Simulation summary

HfAl2PbO6 [No. 121] / HSE06@PBE / calculated bandgap 3.7 eV
Cu2CaSrSb2 [No. 164] / PET-OMat-S (machine-learned potential) / bulk modulus 49 GPa
wurtzite InN / PBE / mass per unit volume 6.699 g/cc / average nearest-neighbor distance ⟨dNN⟩ 2.179 Å / lattice parameter a 3.573 Å / c-axis length 5.777 Å / average distance from the N site to its 4 nearest neighbors 2.181 Å [measured: density = 6810 kg/m³ (wurtzite, 300 K), a = 3.533, c = 5.692 Å]
LiC [No. 71], (100) in-plane biaxial strain of -0.75% / PBE / direction-averaged hole mass mh (harmonic mean) 1.828 m0 / elastic strain energy 0.677 meV per atom / avg. in-plane stress (+ = tension) -1.040 GPa
AlB6N7 [No. 42], P = 1 GPa / PBE+D3(BJ) / average electron effective mass 0.52 m0
PbTlI3 [No. 221], P = 2 GPa / PBEsol / calculated Eg (direct) 0.988 eV [measured: PbTlI3 (Cmcm) at ambient pressure: band gap = 2.3 eV]
Mg2CdZnO4 [P4/mmm], -0.5% biaxial strain in the (100) plane / MACE-MPA-0 (machine-learned potential) (remark: without LO-TO splitting) / highest optical phonon frequency at Γ 547 1/cm
hexagonal TiB2 / r2SCAN / DOS within ~0.2 eV of EF 0.135 states/eV per atom
PtGe [No. 198] / PET-OMAD-S (machine-learned potential) / cell volume per atom 16 A^3/atom [measured: PtGe (Pnma): volume = 16.08 Å³/atom (diffraction)]
Ti2VHfO8 [No. 35], ε_biax = +1% in the (100) plane, all other strains zero / optB86b-vdW (remark: doubtful) / spin polarisation near the Fermi level 91.41 %
Fe5CuSe6 [No. 164], uniaxial strain ε = -3% along [11-20] / SevenNet-l3i5 (machine-learned potential) / cell volume per atom 16 A^3/atom
NiCoRuSi6 [No. 107], P = 1.5 GPa / PBEsol / cell volume per atom 13 A^3/atom
YPaO4 [I41/amd], +4.5% biaxial strain in the (001) plane / r2SCAN+D3(BJ) / average electron effective mass 2.44 m0
Al4PAs2Sb [Pmm2] / PET-OMAD-S (machine-learned potential) (remark: without LO-TO splitting) / highest optical phonon frequency at Γ 409 1/cm
ZrHf2SiO8 [No. 38] / PBEsol / E_form -3.1 eV atom⁻¹
3C-SiC [F-43m] / PBEsol / mass per unit volume 3.220 g/cc / average nearest-neighbor distance ⟨dNN⟩ 1.887 Å / lattice parameter a 4.357 Å / min. NN distance for Si 1.887 Å [measured: density = 3.22 g/cm³ (β, X-ray density), a = 4.36 Å (3C, 300 K)]
AlInPSb [No. 156] / PBE / E_form -0.2 eV atom⁻¹
Ga2Se2Te, sheet, same cell size and shape as Sb2Se2Te / LDA (VWN) / DOS within ~0.2 eV of EF 0.809 states/eV per atom
Sn4InPdY2 [No. 123], uniaxial strain ε = +1.5% along [110] / PET-OMat-S (machine-learned potential) / elastic strain energy 1.023 meV per atom / uniaxial stress (tension positive) 0.889 GPa
Sn2CuAgNi4 [No. 166], uniaxial strain ε = +0.75% along [0001] / AM05 / DOS within ~0.2 eV of EF 0.524 states/eV per atom
zinc-blende InSb [F-43m], +3% biaxial strain in the (001) plane / r2SCAN / lowest q = 0 optical phonon frequency ν_opt (minus sign if imaginary) 166.4 1/cm
SnSe, sheet / r2SCAN (remark: doubtful: it relaxed to a cell whose proportions differ from the given one's by over 8%) / EA 3.3 eV
ZnCs4Cl6 [No. 229] / PBE / bulk modulus 10 GPa
marcasite-type FeP2 [No. 58], (001) in-plane biaxial strain of +4.5% / MACE-MPA-0 (machine-learned potential) / cell volume per atom 13 A^3/atom